First-principles data

At the GGA-PBEsol level, orthorhombic LaTi₃ in Cmmm, #65 shows a density of states N(E) averaged over approximately E_F ± 0.2 eV of 1.358 states/eV per atom, a polycrystalline shear modulus in the Voigt-Reuss-Hill approximation of 34.16 GPa, a Hill-averaged Young's modulus of 89.42 GPa, an unscreened plasma energy averaged over polarisation directions of 4.110 eV, an orientation-averaged ρλ product of 9.201 10⁻¹⁶ Ω m² and a ν_VRH of 0.309.

At the r²SCAN level, orthorhombic Cu₃Ni₃Sn₂ in Fmmm, #69 (+1.5% equibiaxial strain in (100)) shows a density of states N(E) averaged over approximately E_F ± 0.2 eV of 0.547 states/eV per atom and a mean in-plane normal stress in the tension-positive convention of 1.621 GPa.

At the HSEsol+SOC level, cubic IrRhZnAl in F4̄3m, #216 (-2.4% biaxial (110) strain at constant perpendicular cell length) shows a density of states N(E) averaged over approximately E_F ± 0.2 eV of 0.179 states/eV per atom, a Fermi-surface average of v_F of 11.99 10⁵ m/s, a strain energy of 28.75 meV atom⁻¹ and a mean in-plane normal stress in the tension-positive convention of -15.75 GPa.

At the HSE level, tetragonal Ta₃Li₂ in I4/mmm, #139 (in the Ta₃Cu₂ lattice) shows a density of states N(E) averaged over approximately E_F ± 0.2 eV of 0.471 states/eV per atom.

According to GFN1-xTB (tight binding), monoclinic CSi₇ in Pm, #6 has a density of states N(E) averaged over approximately E_F ± 0.2 eV of 0.051 states/eV per atom.

According to PBEsol+SOC, orthorhombic YZn₃Ru₂ in Cmmm, #65 (in the YZn₃Co₂ lattice) has a density of states N(E) averaged over approximately E_F ± 0.2 eV of 0.495 states/eV per atom.

At the r²SCAN level, tetragonal Ag₄H₃F in I4/mmm, #139 shows a density of states N(E) averaged over approximately E_F ± 0.2 eV of 0.046 states/eV per atom.

According to HISS, trigonal Rh₂In₃ in P3̄m1, #164 (ε_[0001] = -1.6%, uniaxial) has a density of states N(E) averaged over approximately E_F ± 0.2 eV of 0.501 states/eV per atom, a strain energy of 3.004 meV atom⁻¹ and an applied uniaxial stress (σ > 0 for tension) of -3.033 GPa.

According to vdW-DF-cx, trigonal CoNiCuAl₂ in P3m1, #156 (applied [0001]–[11̄00] shear of +3%) has a density of states N(E) averaged over approximately E_F ± 0.2 eV of 0.572 states/eV per atom, a strain energy of 1.778 meV atom⁻¹ and a shear stress component of 1.455 GPa.

According to HSE, trigonal Sc₃Sb₂Se in P3̄m1, #164 (in the Y₃Sb₂Se lattice) (remark: doubtful: the k-mesh, or the interpolation on it, may be too coarse) has a density of states N(E) averaged over approximately E_F ± 0.2 eV of 0.407 states/eV per atom.

According to r²SCAN, EuGe2-type BaSi₂ (ε_[0001] = +2.4%, uniaxial) has a density of states N(E) averaged over approximately E_F ± 0.2 eV of 0.254 states/eV per atom, a Fermi-surface average of v_F of 5.603 10⁵ m/s, a strain energy of 3.015 meV atom⁻¹ and an applied uniaxial stress (σ > 0 for tension) of 1.712 GPa.

At the AM05 level, hcp Ti shows a density of states N(E) averaged over approximately E_F ± 0.2 eV of 1.112 states/eV per atom, a Fermi-surface average of v_F of 2.738 10⁵ m/s, an unscreened plasma energy averaged over polarisation directions of 3.935 eV, a Drude plasma frequency for light polarized in the basal plane of 3.899 eV, a c-axis Drude plasma frequency of 4.006 eV and an orientation-averaged ρλ product of 11.38 10⁻¹⁶ Ω m². In the lab, it shows a plasma energy of 2.52 eV (Drude fit by eye to infrared optical constants).

According to r²SCAN, Ti2CuPd5 in I4/mmm (-3.6% biaxial strain in the (001) plane, other dimensions held) (remark: doubtful: two programs disagree under PBEsol) has a density of states N(E) averaged over approximately E_F ± 0.2 eV of 0.662 states/eV per atom and a maximum atom-resolved spin moment of 0.505 μ_B.

According to HSE, hexagonal Au₃Cu in P6₃/mmc, #194 has a density of states N(E) averaged over approximately E_F ± 0.2 eV of 0.267 states/eV per atom.

At the r²SCAN level, orthorhombic Y₄PSb₃ in Cmmm, #65 shows a density of states N(E) averaged over approximately E_F ± 0.2 eV of 0.106 states/eV per atom, a polycrystalline shear modulus in the Voigt-Reuss-Hill approximation of 43.82 GPa, a Hill-averaged Young's modulus of 108.4 GPa, a ν_VRH of 0.237, a speed of sound (longitudinal, polycrystalline) of 4.786 km s⁻¹ and a shear sound speed (polycrystalline) of 2.809 km s⁻¹.

According to r²SCAN+rVV10, D022 VPd₃ (applied [100]–[001] shear of +4.5%) has a density of states N(E) averaged over approximately E_F ± 0.2 eV of 0.815 states/eV per atom, a Fermi-surface average of v_F of 3.311 10⁵ m/s, an electron spin polarization in an energy window around E_F of 42.78 % and a maximum atom-resolved spin moment of 1.429 μ_B.

At the HSE level, tetragonal TiNbWAl in P4mm, #99 shows a density of states N(E) averaged over approximately E_F ± 0.2 eV of 0.388 states/eV per atom and a Fermi-surface average of v_F of 3.026 10⁵ m/s.

According to GGA-PBEsol, Ti3Zn2In in P4/mmm has a density of states N(E) averaged over approximately E_F ± 0.2 eV of 1.038 states/eV per atom, a polycrystalline shear modulus in the Voigt-Reuss-Hill approximation of 56.20 GPa, a Hill-averaged Young's modulus of 145.4 GPa, a C11 of 161.2 GPa, a C12 of 94.76 GPa and a C13 of 95.26 GPa.

At the GGA-PBEsol level, CePdBi in P63/mmc shows a density of states N(E) averaged over approximately E_F ± 0.2 eV of 2.526 states/eV per atom, an electron spin polarization in an energy window around E_F of 95.54 % and a maximum atom-resolved spin moment of 0.896 μ_B.

At the r²SCAN level, orthorhombic Ti₅Ir in Cmmm, #65 shows a density of states N(E) averaged over approximately E_F ± 0.2 eV of 1.222 states/eV per atom.

According to r²SCAN, tetragonal HfNb₂Mo₃ in P4/mmm, #123 has a density of states N(E) averaged over approximately E_F ± 0.2 eV of 1.036 states/eV per atom, an unscreened plasma energy averaged over polarisation directions of 6.940 eV, a Drude plasma frequency for light polarized in the basal plane of 7.399 eV, a c-axis Drude plasma frequency of 5.917 eV, an orientation-averaged ρλ product of 6.569 10⁻¹⁶ Ω m² and a bulk resistivity × MFP, basal plane of 5.793 10⁻¹⁶ Ω m².

At the optB86b-vdW level, orthorhombic Ba₂Au₃Ga in Pmm2, #25 shows a density of states N(E) averaged over approximately E_F ± 0.2 eV of 0.579 states/eV per atom.

According to AM05, infinite-layer SrCuO₂ in P4/mmm, #123 has a density of states N(E) averaged over approximately E_F ± 0.2 eV of 0.179 states/eV per atom and a Fermi-surface average of v_F of 6.725 10⁵ m/s.

According to GAM, rhombohedral HgGa₄P₄Te in R3m, #160 has a density of states N(E) averaged over approximately E_F ± 0.2 eV of 0.071 states/eV per atom.